DD-RSH-CAM with spin-orbit coupling predicts that tetragonal ordered Mg$_{0.5}$Hg$_{0.5}$Se (I$\bar{4}$2d) has a calculated difference between the lowest direct and fundamental band gaps (E$_{dir}$ − E$_{g}$) in DD-RSH-CAM of 0.00 eV. r2SCAN+U+rVV10 with independent particles and r2SCAN+U+rVV10's gap predicts that monoclinic RbMo3Br7 (No. 9) has an Abbe number V$_{d}$ of 5.7, a polarization anisotropy of the absorption onset of 0.10 eV and an independent-particle electronic dielectric constant of 5.60. r²SCAN gives hexagonal FeInO3 (P63/mmc) a volume of 11.7 Å3/atom. In experiments on it, the volume is 11.67 Å³/atom (296 K, diffraction). perturbation theory (r2SCAN) gives monoclinic Zn$_{2}$Ge$_{2}$AsP$_{3}$ (C2) an optical dielectric constant (AMSET input) of 11.2. r2SCAN+D4 predicts that monoclinic AcSiSe$_{3}$(10$\bar{2}$) surface (P2$_{1}$/c) has a surface energy of 0.52 J/m2. r2SCAN, from the optical spectrum predicts that tetragonal CuAg$_{7}$ (P4/mmm) has a plasma frequency of the conduction electrons of 8.98 eV. r2SCAN, for the best-conducting or the mean polarisation predicts that orthorhombic ScNiSn (Pnma) (remark: above a zero of ε1 at 1.13 eV that is too damped to count) has a lowest plasmon energy (best-conducting or mean polarization) of 15.44 eV. r²SCAN predicts that the (023) surface of MgZn7O8 (Cm) has a surface energy of 1.22 J/m2. Boltzmann equation in PET-OMat, on a structure that the potential relaxed and DFT didn't gives orthorhombic SrV$_{2}$O$_{5}$ (Pmmn) (temperature: 300) an average phonon linewidth-to-frequency ratio at 300 K from the Boltzmann transport equation with a machine-learned interatomic potential of 1.77 %, an off-diagonal share of the lattice thermal conductivity at 300 K in an MLIP-based BTE calculation of 4.72 %, a MLIP-BTE ratio of four-phonon to total scattering for heat-conducting modes at T = 300 K of 6.6 % and a phonon mean-free-path at a normalised accumulated thermal conductivity of 0.5 at 300 K (Peierls–Boltzmann equation, ML interatomic potential) of 18.2 nm. r²SCAN gives MgSnO3 (R3c) a high-frequency dielectric constant ε$_{∞}$ of 3.74, a min. optical phonon freq. of 195 cm^-1 and a maximum zone-center phonon frequency with LO-TO splitting of 728 cm^-1. linear response in r2SCAN predicts that orthorhombic Nd$_{5}$AsSe$_{4}$ (Immm) (spin-orbit: if heavy) has a λ$_{e}$-ph of 0.57. r2SCAN+rVV10 predicts that stannite-type CuZn$_{2}$GaSe$_{4}$ has a theoretical density of 5.47 g/cc, a decomposition energy ΔE$_{d}$ (compound minus competing phases) of 4 meV per atom and a cohesive energy per atom of 3.35 eV atom⁻¹. r²SCAN gives tetragonal silver thiogallate(211) surface a surface energy of 0.55 J/m2. r2SCAN+rVV10 gives Tm3NiRhIn4 (P-6) (remark: 4f moments left out) a net spin moment of 0.00 Bohr magnetons per atom. HSE06 gives cubic Cs$_{2}$KCrCl$_{6}$ (Fm$\bar{3}$m) a Δn at 193 nm (HSE06 bands) of 0.009 and an index of refraction at λ = 193 nm (HSE06) of 2.09. rev-vdW-DF2 gives 1T-silicon ditelluride (P$\bar{3}$m1) a volume of 27.6 Å3/atom.